Calculated properties

Within HSE06, corrected for spin-orbit coupling, cubic perovskite CsSnCl3 is found to have a theoretical minimum direct band gap of 1.07 eV. Experiment gives it a band gap of 2.83 eV (cubic perovskite, powder, 300 K, UV-visible diffuse reflectance).
Within vdW-DF3-opt2, T′-Nd2CuO4 (space group No. 139) is found to have an average volume per atom of 14 Å³/atom. Experimentally, it has a volume of 13.53 Å³/atom (diffraction).